Simulation summary

With PBEsol, we obtain for Ga₆N₂P₃As [#8] a mean atomic volume of 17 Å³ per atom.

With PBEsol, we obtain for Heusler MnCo₂Si ((111) in-plane biaxial strain of -1%) a mean atomic volume of 11 Å³ per atom. When unstrained MnCo2Si (Fm-3m) is measured, the volume is 11.09 Å³/atom (diffraction).

With LDA, we obtain for PbO2 [Fm-3m] a mean atomic volume of 13 Å³ per atom. Measurements on PbO2 (P42/mnm) find a volume of 13.88 Å³/atom (diffraction).

With revTPSS, we obtain for CaNiN (calcium nickel nitride) [#123] a density of states within about 0.2 eV of the Fermi energy of 0.496 states/eV per atom and a Fermi velocity averaged over the Fermi surface of 4.589 10⁵ m/s.

With PBEsol, we obtain for TiGe2O6 [P-31m] a reciprocal of the direction-averaged inverse hole effective mass of 1.028 m₀, a VRH shear modulus G of 137.7 GPa, a polycrystalline Young's modulus (Hill) of 345.1 GPa, a C11 of 429.4 GPa and a C12 of 169.2 GPa.

Calculations on S (elemental sulfur) [#139] with BEEF-vdW yield a computed energy band gap of 0.0 eV. Measurements on S (Fddd) find a band gap of 2.6 eV (300 K).

With PBEsol, we obtain for MoIr [Pnma] (-1% uniaxial strain along [001]) a density of states within about 0.4 eV of the Fermi energy of 0.765 states/eV per atom, a strain energy per atom of 2.337 meV atom⁻¹ and a uniaxial stress (+ tensile, − compressive) of -4.707 GPa.

Calculations on Heusler FeCo₂Ge [#225] ((110) in-plane biaxial strain of -1%) with LDA yield a Fermi velocity averaged over the Fermi surface of 1.825 10⁵ m/s, a DOS spin polarization near EF of -70.84 % and a largest atomic spin magnetic moment of 2.632 μ_B.

With r2SCAN, we obtain for Cu3Au-type ScIr₃ a mean atomic volume of 15 Å³ per atom.

Calculations on CuPbF₆ [#147] with r2SCAN (remark: doubtful) yield a net magnetic moment μ of 0.1 μB/atom.

With TASK, we obtain for orthorhombic magnesium silicon nitride [#33] a computed lowest direct bandgap of 6.394 eV. In experiments on MgSiN2 (Pna21), the smallest direct gap is 6.35 eV (film, optical transmittance).

Calculations on Ga₂PN [#38] with HSE12s yield a computed lowest direct bandgap of 0.916 eV.

With PBEsol, we obtain for EuMg₅ [#216] a DOS spin polarization near EF of 40.82 %, a largest atomic spin magnetic moment of 6.955 μ_B and a total energy with respect to the P6/mmm structure of 6.98 meV atom⁻¹.

Calculations on LuRuZn₄ [#216] with rVV10 yield an E_f of -0.3 eV per atom.

With PBEsol, we obtain for NaSeO₄ [#2] a computed lowest direct bandgap of 2.993 eV.

With HSE06, we obtain for Rb₂CuPo₂ [#72] ((001) in-plane biaxial strain of +1%) a computed energy band gap of 0.0 eV.